Calculated properties

r2SCAN+rVV10 predicts that LiMnS2 (lithium manganese sulfide) (space group I4_1/amd) has a calculated Eg^dir of 0.38 eV.
DFT-HSE06 predicts that Cu2TiO3 (copper titanium oxide) (space group C2/m) has a calculated Eg^dir of 2.88 eV, a volumetric mass density of 4.89 g/cc and an energy relative to the most stable decomposition products of 44 meV per atom.
DFT-HSE06 predicts that BaThBr6 (space group R-3) has a calculated Eg^dir of 5.49 eV.
DFT-HSE06 predicts that Cs6AuO2Cl (space group P-6m2) has a calculated Eg^dir of 2.65 eV.
DFT-HSE06 gives HfSeS (space group P3m1) a calculated Eg^dir of 2.48 eV.
DFT-HSE06 predicts that BaMgZr2Se6 (barium magnesium zirconium selenide) (space group P-31m) has a calculated Eg^dir of 2.29 eV.
DFT-HSE06 predicts that MnB2O4 (space group I-4) has a calculated Eg^dir of 6.01 eV and a volumetric mass density of 3.84 g/cc.
DFT-HSE06 predicts that Ba2HfSiO6 (space group Fm-3m) has a calculated Eg^dir of 5.75 eV, a calculated band gap with SOC of 5.68 eV, a volumetric mass density of 7.76 g/cc and an energy relative to the most stable decomposition products of 187 meV per atom.
DFT-r2SCAN gives indium(III) hydroxide (In(OH)3) (space group R3c) a calculated Eg^dir of 3.60 eV. As measured, In(OH)3 (cubic, Im-3) has a band gap of 4.99 eV (powder, UV-vis diffuse reflectance).
DFT-r2SCAN predicts that BiGaO3 (bismuth gallium oxide) (space group P4mm) (no spin) has a calculated Eg^dir of 3.20 eV.
r2SCAN+U predicts that MnZrO3 (manganese zirconium oxide) (space group R3c) has a calculated Eg^dir of 3.65 eV.
DFT-HSE06 gives LiFeP (lithium iron phosphide) (space group P4/nmm) a calculated Eg^dir of 1.08 eV.
DFT-HSE06 predicts that KAgHgS2 (potassium silver mercury sulfide) (space group I-4m2) has a calculated Eg^dir of 1.21 eV.
DFT-HSE06 predicts that CoAsS3 (space group Pnma) has a calculated Eg^dir of 1.67 eV.
r2SCAN+U predicts that Li2FeGeO4 (space group Pmn2_1) has a calculated Eg^dir of 2.17 eV.
DFT-HSE06 predicts that lead monoxide (PbO) (space group Pmn2_1) has a calculated Eg^dir of 2.65 eV. When PbO (P4/nmm) is measured, the smallest direct gap is 2.84 eV (300 K, optical absorption).
DFT-HSE06 gives Mg2HfZrN4 (magnesium hafnium zirconium nitride) (space group R-3m) a calculated Eg^dir of 2.91 eV, a volumetric mass density of 6.89 g/cc and an energy relative to the most stable decomposition products of 13 meV per atom.
DFT-r2SCAN gives Li2MnOS (space group I212121) a calculated Eg^dir of 2.22 eV.
r2SCANh gives Li2MgO2 (lithium magnesium oxide) (space group Fdd2) a calculated Eg^dir of 5.63 eV, a volumetric mass density of 2.38 g/cc and an energy relative to the most stable decomposition products of 118 meV per atom.
DFT-r2SCAN predicts that YbYSc2O6 (ytterbium yttrium scandium oxide) (space group Pmc2_1) has a calculated Eg^dir of 0.87 eV.
r2SCANh gives BaHgO2 (barium mercury oxide) (space group C2/m) a calculated Eg^dir of 4.18 eV, a volumetric mass density of 7.20 g/cc and an energy relative to the most stable decomposition products of 43 meV per atom.
DFT-r2SCAN predicts that cryolite-type Na3CuF6 has a calculated Eg^dir of 2.72 eV.
DFT-HSE06 predicts that TlTaO3 (thallium tantalum oxide) (space group R3m) has a calculated Eg^dir of 2.03 eV.
HSEsol predicts that PdPt2S3 (palladium platinum sulfide) (space group P4_2/mmc) has a calculated Eg^dir of 1.42 eV, a volumetric mass density of 9.01 g/cc and an energy relative to the most stable decomposition products of 1 meV per atom.
DFT-HSE06 gives lithium metaborate (LiBO2) (space group I-42d) a calculated Eg^dir of 9.30 eV and a volumetric mass density of 2.91 g/cc. Experiment gives LiBO2 (P21/c) an optical gap of 7.56 eV (vacuum-UV transmission cutoff). Experiment gives LiBO2 (phase not stated) a density of 2.18 g/cm³ (298 K, monoclinic).
DFT-PBE predicts that Ba2CuBS4 (space group Fddd) has a calculated Eg^dir of 1.98 eV.
DFT-HSE06 predicts that Cs3BiCl6 (space group P21/c) has a calculated Eg^dir of 5.10 eV.
DFT-HSE06 predicts that BaSrOI2 (space group Ima2) has a calculated Eg^dir of 4.47 eV.
DFT-HSE06 predicts that Li7In3O8 (lithium indium oxide) (space group P-3m1) has a calculated Eg^dir of 4.13 eV.
DFT-HSE06 gives LiLuOF2 (space group Cmcm) a calculated Eg^dir of 6.59 eV and a volumetric mass density of 6.82 g/cc.
DFT-HSE06 gives Ag2BCl5 (space group P-1) a calculated Eg^dir of 3.35 eV.
HSE06+D3 predicts that BeIF (space group P2_1/c) has a calculated Eg^dir of 6.03 eV, a volumetric mass density of 3.59 g/cc and an energy relative to the most stable decomposition products of 44 meV per atom.